- orthorhombic VPd (Pmma), uniaxial [100] strain of +1.5%, laterally clamped: MACE-MPA-0 (machine-learned potential) lowest zone-centre optic mode frequency (negative when imaginary) 64.47 cm-1
- half-Heusler TaIrSn: AM05 calculated smallest direct gap 1.559 eV; vs observed: smallest direct gap = 2.4 eV (powder, diffuse reflectance)